{"compound": "CdMg6S7", "space_group": "R3m", "method": "GGA-PBEsol", "volume [Å³ per atom]": 22.9}
{"compound": "4H-Ag", "system": "+2% biaxial strain in the (0001) plane", "method": "LDA", "volume [Å³ per atom]": 16.4, "measured": "unstrained Ag (P63/mmc): volume 18.04 Å³/atom (diffraction)"}
{"compound": "MnNaSe2", "space_group": "#119", "method": "BEEF-vdW", "volume [Å³ per atom]": 24.3}
{"compound": "AgW4", "space_group": "#139", "method": "EAM (force field)", "remark": "doubtful: it relaxed to a cell whose proportions differ from the given one's by over 8%", "volume [Å³ per atom]": 16.4}
{"compound": "Ti2HfN2", "space_group": "#71", "method": "HISS+SOC", "volume [Å³ per atom]": 12.1}
{"compound": "Ta4NbMo7", "space_group": "I4/mmm", "method": "BEEF-vdW", "volume [Å³ per atom]": 16.7}
{"compound": "La2Ga3Ge", "space_group": "Pmm2", "method": "r²SCAN", "volume [Å³ per atom]": 23.5}
{"compound": "NiZr3O", "space_group": "#63", "method": "GGA-PBEsol", "volume [Å³ per atom]": 15.6}
{"compound": "Hf2YN3", "space_group": "#164", "method": "r²SCAN", "volume [Å³ per atom]": 12.4}
{"compound": "Ni2Cu3", "space_group": "R-3m", "method": "MACE-MPA-0 (machine-learned potential)", "volume [Å³ per atom]": 11.5}
{"compound": "Sn4SSe7", "space_group": "P3m1", "method": "BEEF-vdW", "volume [Å³ per atom]": 29.2}
{"compound": "zinc-blende BeS", "space_group": "#216", "system": "+1% biaxial strain in the (110) plane", "method": "r²SCAN", "volume [Å³ per atom]": 14.7}
{"compound": "Ir5Ru", "space_group": "#65", "method": "HSE", "volume [Å³ per atom]": 13.8}
{"compound": "CdAgLaSb2", "space_group": "#156", "method": "r²SCAN", "volume [Å³ per atom]": 28.8}
{"compound": "Pb2HgMgP4", "space_group": "#82", "method": "HISS+SOC", "volume [Å³ per atom]": 25.8}
{"compound": "VSc3O4Br4", "space_group": "#42", "method": "r²SCAN+D3(BJ)", "volume [Å³ per atom]": 19.6}